Simulation summary

| Formula | Symmetry | System | experiment | Method | Result |
|---|---|---|---|---|---|
| orthorhombic B1 C1 Pt3 Si3 | #38 | - | - | DFT-PBE | formation energy 0.43 eV atom⁻¹ |
| TiSiC2 | P63mc | - | - | GW (G0W0 from PBEsol) | theoretical minimum direct energy gap 1.751 eV |
| Ag2FCl | P4/mmm | - | - | DFT-HSE06 | theoretical minimum direct energy gap 4.229 eV |
| GeWO5 | I4mm | at 1.5 GPa | - | LAK | theoretical band-gap energy 2.46 eV |
| lithium-intercalated graphite (LiC₆) | - | biaxial ε∥ = -1.5%, (0001) plane | - | DFT-PBEsol | volume per atom 8.2 A^3/atom |
| orthorhombic Mo3 Re1 S8 | #25 | biaxial ε∥ = -3%, (010) plane | - | PBE+D3(BJ) | average DOS within approximately ±0.4 eV of the Fermi level 0.218 states/eV per atom; strain energy 24.27 meV atom⁻¹; average in-plane normal stress (+ tensile, − compressive) -7.989 GPa |
| monoclinic Si8 Ti3 Zr1 | #8 | - | - | DFT-PBE | average DOS within approximately ±0.4 eV of the Fermi level 0.288 states/eV per atom |
| CoAg2Al | P3m1 | at 10 GPa | - | LDA (VWN) | average DOS within approximately ±0.2 eV of the Fermi level 0.620 states/eV per atom; mean magnitude of the group velocity on the Fermi surface 4.175 10⁵ m/s; spin polarization near EF -18.52 %; largest atomic spin magnetic moment 0.692 Bohr magnetons |
| orthorhombic Ga5 Ti1 V1 | #26 | - | - | DFT-PBE | formation energy -0.30 eV atom⁻¹ |
| hexagonal-diamond Ge | P63/mmc | +3.6% biaxial strain in the (0001) plane | unstrained Ge (Fd-3m): volume 22.63 Å³/atom (diffraction) | SevenNet-l3i5 (machine-learned potential) | volume per atom 25.0 A^3/atom |
| S | P3121 | - | S (Fddd): Young's modulus 19.5 GPa; S (amorphous, glassy): shear modulus 2.1 GPa (273 K) | DFT-PBE | Hill shear modulus 3.70 GPa; VRH Young's modulus 9.26 GPa; C11 1.70 GPa; C12 0.60 GPa; C13 1.04 GPa |
| trigonal tellurium | - | uniaxial strain ∥ [112̄0]: +1.6% | - | WC | strain energy 0.746 meV atom⁻¹; stress along the uniaxial loading direction (positive for tension) 0.511 GPa |